wurtzite GaN(10-10) surface (space group P63mc) (t_film = 11.2 Å) was studied in optB88-vdW (remark: doubtful: it includes the strain energy of another functional's geometry), where its surface energy equals 1.9 J/m². hcp Cd (space group P63/mmc) was studied in DFT-PBEsol, where its theoretical electronic band gap equals 0.0 eV. When it is measured, the band gap is 0 eV (a metal, no gap). Sc4O3Se2S(1 0 0) surface (space group C2) (t_film = 13.2 Å) was studied in r2SCAN+D3(BJ) (remark: doubtful: the cells may differ in a second way, such as a distortion that only some of them made, so their differences needn't come from the stated change), where its theoretical minimum direct band gap equals 1.808 eV. Within DFT-PBE, RhCo2(0 1 0) surface (space group Immm) (t_film = 7.2 Å) is found to have a work function of 4.6 eV. TaNbMo2Ir4Si4 (space group Pm) was studied in DFT-PBEsol, where its magnetic moment equals 0.1 μB/atom. LaCu2 (space group P6/mmm) was studied in DFT-PBEsol, where its mean atomic volume equals 20 Å^3/atom. When it is measured, the volume is 20.76 Å³/atom (diffraction). Within DFT-PBE, GaInAsSb (space group R3m) is found to have a mean atomic volume of 30 Å^3/atom. A neutral C vacancy (4-fold site) in Ga4C (space group R-3m) (30-atom cell) was studied in DFT-r2SCAN, where its density of states N(E) averaged over approximately EF ± 0.4 eV equals 0.233 states/eV per atom. Within DFT (LDA), an In substitutional on Si in beta-Si3N4 (1/12 substitution) (remark: doubtful: the moment doesn't fit the electron count, so bands are partly filled on this k-mesh) is found to have a total spin magnetic moment of the cell of 0.638 μB and a largest local magnetic moment (spin contribution) of 0.065 μB. TiWNi4 (space group C2/m) was studied in PET-OMat-S (machine-learned potential) (remark: without LO-TO splitting), where its highest phonon wavenumber at q = 0 (without LO–TO splitting) equals 272 cm^-1. A Sb substitutional on S in ZnCr2S4 (space group I41/amd) (1/16 substitution) was studied in DFT-r2SCAN, where its total spin magnetic moment of the cell equals 23 μB and its largest local magnetic moment (spin contribution) equals 2.805 μB. Within DFT (LDA), MgSn(1 0 0) surface (space group Pmmn) (t_film = 5.3 Å) is found to have a theoretical electronic band gap of 0.0 eV. Within DFT-r2SCAN, CoNiSi4(1 0 0) surface (space group C2/m) (t_film = 18.5 Å) (remark: doubtful: it includes the strain energy of another functional's geometry) is found to have a surface energy of 1.5 J/m². Within BKS (force field), a (1 0 1) slab of stishovite (SiO2) (space group P42/mnm) (t_film = 6.8 Å) is found to have a surface energy of 3.6 J/m². In the lab, SiO2 (amorphous) shows a mean surface energy of 0.259 J/m² (296 K, heat of solution). Within PET-OMat-S+D3(BJ) (machine-learned potential), a Zn substitutional on Mg (next to 1 Se and 3 Te) in Mg3SeTe2 (space group Imm2) (1/15 substitution) is found to have a ΔE_sub of 1.0 eV. Within DFT-PBE, a Ti substitutional on Y in YAlO3 (space group Imma) (1/8 substitution) is found to have a ΔE_sub of 3.3 eV.